Calculated properties

* LaBi₂O₄Cl (space group P4/mmm, No. 123), in the unit cell of TmBi₂O₄Cl: HISS calculated smallest direct gap 3.249 eV [measured: unstrained LaBi2O4Cl (P21/c): band gap 2.79 eV (powder, optical absorption edge)]
* C₄S₆ (space group P2₁/c, No. 14): HSE06+D3(BJ) calculated smallest direct gap 2.225 eV
* LaY₂Sc₃O₉ (space group Cm, No. 8): PBE0 calculated smallest direct gap 5.770 eV
* Sc2BiSbSe6 (space group Cm), +1.5% shear strain between [001] and [010]: DD-PBE0 calculated smallest direct gap 1.389 eV
* TiGeO₄ (space group I-4, No. 82): optB88-vdW calculated smallest direct gap 4.457 eV
* KLaSe₂ (space group R-3m, No. 166): GW (G₀W₀@r2SCAN) calculated smallest direct gap 3.974 eV
* PbBi₂ZrO₆ (space group R3, No. 146): r2SCANh calculated smallest direct gap 3.482 eV
* monoclinic AgCNS, under uniaxial strain of -1.5% in the [100] direction: HSE06 calculated smallest direct gap 3.830 eV